Calculations on hexagonal PF3 (No. 173) (3 GPa) with rev-vdW-DF2 yield a volume per atom of 14.0 Å³/atom.

Calculations on monoclinic Cs2KAg3O6 (No. 12) with GGA-PBEsol yield a volume per atom of 18.1 Å³/atom.

Calculations on tetragonal CrPd8 (No. 139) (spin polarization neglected) with GGA-PBEsol yield a volume per atom of 14.2 Å³/atom.

With HSE06 hybrid DFT, we obtain for CdGeTeO6 (P312) a volume per atom of 12.0 Å³/atom.

With r2SCAN meta-GGA, we obtain for monoclinic Cs2ZnI4 (No. 11) a volume per atom of 48.0 Å³/atom.

Calculations on orthorhombic MnB4 (No. 58) (+1.5% axial strain in the [100] direction) with PET-OMat-S (machine-learned potential) yield a volume per atom of 7.2 Å³/atom. Measurements on unstrained MnB4 (C2/m) find a volume of 7.33 Å³/atom (diffraction).

With rVV10, we obtain for orthorhombic CTe2 (No. 60) (2 GPa) a volume per atom of 28.5 Å³/atom.

With HSEsol, we obtain for tetragonal Sc2FeAl4Ga2 (No. 139) a volume per atom of 16.8 Å³/atom.

With PET-OMat-S (machine-learned potential), we obtain for trigonal BaSi2 (P-3m1) (+1.5% biaxial strain in the (11-20) plane) a volume per atom of 26.3 Å³/atom. In the lab, unstrained BaSi2 (P-3m1) shows a volume of 25.20 Å³/atom (diffraction).

Calculations on tetragonal Ba2SrRuS6 (No. 87) (4.5 GPa) with GGA-PBEsol yield a volume per atom of 22.6 Å³/atom.

Calculations on NbGeO4 (Cmmm) (+1% biaxial strain in the (001) plane) with BEEF-vdW yield a volume per atom of 11.1 Å³/atom.

With r2SCAN+D3(BJ), we obtain for rhombohedral SiCl3 (No. 148) (-0.8% biaxial strain parallel to (0001)) a volume per atom of 27.9 Å³/atom.

With HSE06 hybrid DFT, we obtain for UPt2Sn (P63/mmc) (+0.8% biaxial strain in the (0001) plane) (remark: doubtful) a volume per atom of 22.0 Å³/atom.

Calculations on orthorhombic KRb3Li4Te4 (No. 25) with HSE06 hybrid DFT yield a volume per atom of 31.9 Å³/atom.

With r2SCAN meta-GGA, we obtain for LiNbPt2 (P4/mmm) a volume per atom of 14.4 Å³/atom.

Calculations on Mg2Y6N (Fm-3m) with GGA-PBEsol yield a volume per atom of 25.8 Å³/atom.

With GGA-PBEsol, we obtain for rhombohedral Nb (No. 166) a volume per atom of 18.0 Å³/atom. In experiments on Nb (Im-3m), the volume is 18.07 Å³/atom (diffraction).

With MACE-MPA-0 (machine-learned potential), we obtain for tetragonal TiRhCu2 (No. 139) (+1.5% axial strain in the [100] direction) a volume per atom of 13.4 Å³/atom.

With r2SCAN meta-GGA, we obtain for triclinic AgCuIn2S4 (No. 1) a volume per atom of 22.8 Å³/atom.

Calculations on scheelite-type YVO4 (-1.2% biaxial strain parallel to (100)) with GGA-PBEsol yield a volume per atom of 11.5 Å³/atom. Experiment gives unstrained YVO4 (I41/amd) a volume of 13.28 Å³/atom (diffraction).

Calculations on tetragonal Co2HfSi2 (No. 139) (+3% axial strain in the [110] direction) with PET-OMat-S (machine-learned potential) yield a volume per atom of 13.6 Å³/atom.

Calculations on SrPtAg4 (P-6m2) with TM yield a volume per atom of 20.3 Å³/atom.

With MACE-MPA-0 (machine-learned potential), we obtain for Pb2Zn3Se3Te2 (R3m) (at 1 GPa) a volume per atom of 30.9 Å³/atom.

Calculations on rhombohedral GaBiO (No. 166) with rev-vdW-DF2 yield a volume per atom of 18.5 Å³/atom.

Calculations on hexagonal BaPdAs (No. 187) with SOGGA yield a volume per atom of 25.0 Å³/atom.

With PET-MAD-S 1.6 (machine-learned potential), we obtain for stannite Cu2ZnSiTe4 (I-42m) (-3% uniaxial strain along [110]) a volume per atom of 26.3 Å³/atom.

With PET-OMAD-S (machine-learned potential), we obtain for Ga4N2AsSb (Pmm2) a volume per atom of 17.8 Å³/atom.

With GGA-PBEsol, we obtain for SrAg2S2 (C2/c) (remark: doubtful: it relaxed to a cell whose proportions differ from the given one's by over 8%) a volume per atom of 21.8 Å³/atom.

Calculations on orthorhombic ordered Sn0.4Ge0.3Si0.3 (No. 44) (-3% biaxial strain parallel to (001)) with r2SCAN meta-GGA yield a volume per atom of 25.5 Å³/atom.

Calculations on monoclinic C4S6 (No. 14) (-3% biaxial strain parallel to (010)) with r2SCAN+D3(BJ) yield a volume per atom of 18.7 Å³/atom. In experiments on unstrained C4S6 (P21/c), the volume is 19.03 Å³/atom (293 K, diffraction).

With r2SCAN meta-GGA, we obtain for Ca2Ir3As4 (P4mm) (+0.75% uniaxial strain along [001]) a volume per atom of 19.2 Å³/atom.

With PET-MAD-S 1.6 (machine-learned potential), we obtain for Bi2AlS4I (C2/m) a volume per atom of 26.1 Å³/atom.